Simulation summary

Calculations on MnVO₄·H₂O [C2/c, No. 15] with r²SCAN yield a largest atomic moment of 3.17 μB, a magnetisation of 0.00 T and a lead of parallel spins over the best other order of -23 meV per magnetic atom.

With r2SCAN+rVV10, we obtain for Co₂TiTa₂Te₄ [P3̄m1, No. 164] a largest atomic moment of 1.04 μB, a magnetisation of 0.00 T, a size of the spin polarisation at Fermi level of 0.0 % and a lead of parallel spins over the best other order of -55 meV per magnetic atom.

Calculations on Tl₄MnBr₆ [Im3̄m, No. 229] with r2SCAN+U+rVV10 yield a largest atomic moment of 4.58 μB, a magnetisation of 0.00 T and a lead of parallel spins over the best other order of -1 meV per magnetic atom.

With r²SCAN, we obtain for YFe4B4 [P42/nmc] (remark: the magnetic order is undecided) a largest atomic moment of 1.77 μB, a magnetisation of 0.04 T, a size of the spin polarisation at Fermi level of 12 % and a lead of parallel spins over the best other order of -46 meV per magnetic atom.

With r²SCAN, we obtain for GdPS [Pnma, No. 62] a largest atomic moment of 6.99 μB, a magnetisation of 0.00 T and a lead of parallel spins over the best other order of -4 meV per magnetic atom.

With r²SCAN, we obtain for orthorhombic LaMnO₃ a largest atomic moment of 3.40 μB, a magnetisation of 0.78 T and a size of the spin polarisation at Fermi level of 100 %. As measured, it has an ordered moment of 3.87 μB (orthorhombic perovskite, powder, for Mn, earlier experiment).

With r2SCAN+rVV10, we obtain for Rb3Mn2P2Cl [I4mm] a largest atomic moment of 3.94 μB, a magnetisation of 0.00 T and a lead of parallel spins over the best other order of -405 meV per magnetic atom.

With r2SCAN+U+rVV10, we obtain for Na₃TiCl₆ [P2₁/c, No. 14] (remark: the magnetic order is undecided) a largest atomic moment of 0.84 μB, a magnetisation of 0.05 T and a lead of parallel spins over the best other order of 0.0 meV per magnetic atom.

With r²SCAN, we obtain for Ba8LaCo [P-3m1] a largest atomic moment of 1.80 μB, a magnetisation of 0.03 T and a size of the spin polarisation at Fermi level of 19 %.

Calculations on SrTc₂As₂ [I4/mmm, No. 139] with r²SCAN yield a largest atomic moment of 0.81 μB, a magnetisation of 0.20 T, a size of the spin polarisation at Fermi level of 6 % and a lead of parallel spins over the best other order of 1.2 meV per magnetic atom.

With GGA-PBE, we obtain for Ce3Sn [Pm-3m] a largest atomic moment of 0.83 μB, a magnetisation of 0.30 T, a size of the spin polarisation at Fermi level of 34 % and a lead of parallel spins over the best other order of 18 meV per magnetic atom.

Calculations on Ca₂EuPbO [P4/mmm, No. 123] with r2SCAN+rVV10 yield a largest atomic moment of 6.68 μB, a magnetisation of 0.00 T, a size of the spin polarisation at Fermi level of 0.0 % and a lead of parallel spins over the best other order of -7 meV per magnetic atom.

With r²SCAN, we obtain for AgFeS2 [R3m] a largest atomic moment of 3.37 μB and a magnetisation of 0.00 T.

Calculations on CuCoF₆ [P321, No. 150] with r²SCAN yield a largest atomic moment of 1.11 μB, a magnetisation of 0.00 T and a lead of parallel spins over the best other order of -89 meV per magnetic atom.

With r2SCAN+U, we obtain for Na4Co2Ge3O10 [C2/m] a largest atomic moment of 2.60 μB, a magnetisation of 0.00 T and a lead of parallel spins over the best other order of -1 meV per magnetic atom.

Calculations on CuCd2O2Cl2 [I4/mmm] with r2SCAN+rVV10 yield a largest atomic moment of 0.52 μB, a magnetisation of 0.00 T and a lead of parallel spins over the best other order of -101 meV per magnetic atom.

Calculations on CoNb₂O₆ [P4₂/mnm, No. 136] with r2SCAN+U yield a largest atomic moment of 2.62 μB, a magnetisation of 0.00 T and a lead of parallel spins over the best other order of -3 meV per magnetic atom.

Calculations on schafarzikite-type CoSb₂O₄ with r2SCAN+U yield a largest atomic moment of 2.61 μB, a magnetisation of 0.00 T and a lead of parallel spins over the best other order of -5 meV per magnetic atom. When CoSb2O4 (P42/mbc) is measured, the ordered moment is 3.73 μB (for Co, neutron powder diffraction).

Calculations on LiTiTe2 [P-3m1] with r²SCAN (remark: the magnetic order is undecided) yield a largest atomic moment of 0.93 μB, a magnetisation of 0.12 T, a size of the spin polarisation at Fermi level of 100 % and a lead of parallel spins over the best other order of 2 meV per magnetic atom.

With GGA-PBE, we obtain for CuSnF₆ [P1̄, No. 2] a largest atomic moment of 0.75 μB, a magnetisation of 0.10 T and a lead of parallel spins over the best other order of 0.0 meV per magnetic atom.

Calculations on perovskite KNiF₃ [Pm3̄m, No. 221] with HSE yield a largest atomic moment of 1.75 μB, a magnetisation of 0.00 T and a lead of parallel spins over the best other order of -67 meV per magnetic atom. Experiment gives it an ordered moment of 2.2 μB (cubic, for Ni, 4.2 K).

Calculations on La₃Al [P6₃/mmc, No. 194] with r²SCAN (remark: the magnetic order is undecided) yield a largest atomic moment of 0.18 μB, a magnetisation of 0.08 T, a size of the spin polarisation at Fermi level of 0.0 % and a lead of parallel spins over the best other order of 3 meV per magnetic atom.

With r²SCAN, we obtain for Zr3Ni7B2 [R-3m] a largest atomic moment of 0.32 μB, a magnetisation of 0.17 T, a size of the spin polarisation at Fermi level of 7 % and a lead of parallel spins over the best other order of 6 meV per magnetic atom.

With r²SCAN, we obtain for Li2HfVO4 [P-1] a largest atomic moment of 2.00 μB, a magnetisation of 0.00 T and a lead of parallel spins over the best other order of -212 meV per magnetic atom.